{"formula": "GeSi₃", "sg": "C2, #5", "case": "-1.5% (001) biaxial strain", "xc": "DFT-PBE", "remark": "doubtful: the gap is so narrow that the bands may be crossed or inverted", "calculated direct gap E_g,dir [eV]": 0.183}
{"formula": "2H-MoTe₂", "sg": "P6₃/mmc, #194", "case": "+2% axial strain along [112̄0] at fixed cross-section", "xc": "r²SCAN+rVV10", "calculated energy gap [eV]": 0.84, "experimental value": "unstrained MoTe2 (P63/mmc): band gap 0.94 eV (room-temperature photoluminescence)"}
{"formula": "HfS₄Zr", "sg": "Pc, #7", "xc": "DFT-PBEsol", "d_avg (S site to first-shell neighbours) [angstrom]": 2.586}
{"formula": "O₆Sr₂TiZr", "sg": "Amm2, #38", "case": "pressure: 4 GPa", "xc": "DFT-PBEsol", "longest Sr bond length in the first coordination shell [angstrom]": 3.108, "volume change [%]": -2.614}
{"formula": "Mn₆N₂PdRu", "sg": "P4/mmm, #123", "case": "-0.75% (001) biaxial strain", "xc": "DFT-PBE", "remark": "doubtful", "net magnetic moment μ [μ_B/atom]": 1.17}
{"formula": "SnSi3C4", "sg": "P-43m", "case": "-0.8% uniaxial strain along [111]", "xc": "DFT (LDA)", "hole conductivity effective mass (directional harmonic mean) [m_e]": 0.622, "elastic strain energy [meV per atom]": 0.990, "uniaxial stress σ (positive in tension) [GPa]": -3.616}
{"formula": "BrIK₂", "sg": "P4/mmm, #123", "xc": "PET-MAD-S 1.6 (machine-learned potential)", "lowest optical-branch frequency at the BZ center (negative for an imaginary mode) [cm-1]": 41.04}
{"formula": "GeIrPd", "sg": "P4/nmm, #129", "case": "at the lattice parameters of PdNiGe", "xc": "DFT-PBE", "D(E) averaged from about 0.2 eV below to about 0.2 eV above E_F [states/eV per atom]": 0.631, "Drude ħω_p (rms average over x, y and z) [eV]": 4.943, "free-carrier plasma energy in the ab plane [eV]": 5.531, "ħω_p,c [eV]": 3.482, "(ρλ)_avg over directions [10⁻¹⁶ Ω m²]": 9.887, "basal-plane ρλ [10⁻¹⁶ Ω m²]": 8.341}